Computed values

Measurements on AuSn4 (Aea2) find a volume of 24.84 Å³/atom (diffraction).
Task: estimate the DFT-PBEsol result for η-AuSn4 [Ccce].
Answer: volume per atom 24.9 Å3/atom

Measurements on CdFe2O4 (Fd-3m) find a = 8.684 Å (spinel).
Task: estimate the r2SCAN+D3 result for CdFe2O4 spinel ferrite.
Answer: cell parameter a 8.689 Å

Task: estimate the HSE06+D3 result for Li2CdGeS4 [Pmn21].
Answer: ΔH_f -1.00 eV atom⁻¹

Task: estimate the OFR2 result for Mo2S3 (molybdenum sesquisulfide) [P21/m].
Answer: cell parameter a 6.095 Å, b-axis lattice constant 3.185 Å, c-axis length 8.612 Å and unit-cell angle β 102.59 degrees

As measured, Lu (P63/mmc) has a cohesive energy of 102.25 kcal/mol, or 4.4338 eV per atom (298 K, heat of sublimation at 25 C).
Task: estimate the r2SCAN+rVV10 result for hexagonal close-packed lutetium.
Answer: atomization energy per atom 4.59 eV atom⁻¹

Experiment gives TaB2 (P6/mmm) a volume of 8.81 Å³/atom (diffraction).
Q: What does revPBE+D3 give for hexagonal tantalum diboride?
A: The volume per atom is 8.9 Å3/atom.

Experiment gives Cd3P2 (Pn-3m) a volume of 22.25 Å³/atom (diffraction).
Q: What does optB88-vdW give for α-Cd3P2 [P42/nmc]?
A: The volume per atom is 24.3 Å3/atom.

Experimentally, RbBr (Fm-3m) has a Debye temperature of 136.3 K (NaCl structure, from elastic constants, near 0 K).
Q: What does r2SCANh give for NaCl-type rubidium bromide?
A: The Θ_D is 140 K.

Measurements on AgAuTe4 (P2/c) find a bulk modulus of 41.1 GPa (low-pressure monoclinic P2/c, single crystal, 300 K, high-pressure XRD).
Q: What does PET-OMat, Reuss's bound at 300 K, on a structure that the potential relaxed and DFT didn't give for AgAuTe4 [P2/c]?
A: The K_0 is 21 GPa.

In experiments on BiOBr (P4/nmm), the smallest direct gap is 3.0 eV (293 K, optical absorption).
Q: What does mTASK give for tetragonal BiOBr [P4/nmm] (on the r2SCAN+rVV10 structure)?
A: The theoretical direct band gap is 3.84 eV.

Task: estimate the MS2 result for C15 ScCo2.
Answer: local spin moment on Sc 0.13 Bohr magnetons and local spin moment on Co 0.81 Bohr magnetons

As measured, Ni3B (Pnma) has a formation enthalpy of -88.9 kJ/mol (orthorhombic, 298 K).
Q: What does RPBE give for Ni3B [Pnma]?
A: The ΔH_f is -0.25 eV atom⁻¹.

Q: What does vdW-DF-cx give for Lu5In3 [P63/mcm]?
A: The cell parameter a is 8.758 Å and the c-axis length is 6.262 Å.

Experimentally, Sr (Fm-3m) has a C44 of 9.9 GPa (from measured phonon spectra).
Q: What does OFR2 give for fcc strontium?
A: The C33 is 15.9 GPa, the C44 is 9.7 GPa and the C66 is 9.7 GPa.

Task: estimate the evGW0 result for antifluorite sodium telluride (on the r2SCAN+rVV10 structure).
Answer: theoretical VBM–CBM gap 4.24 eV

In experiments on Te (P3121), the band gap is 0.33 eV (298 K).
Task: estimate the r2SCANh result for trigonal tellurium [P3121].
Answer: theoretical VBM–CBM gap 1.11 eV